When cesium bismuth fluoride (CsBiF6) [Fm-3m] is calculated with PBE, the cell volume per atom is 32.1 Å³ per atom. In the lab, CsBiF6 (R-3) shows a volume of 18.78 Å³/atom (diffraction).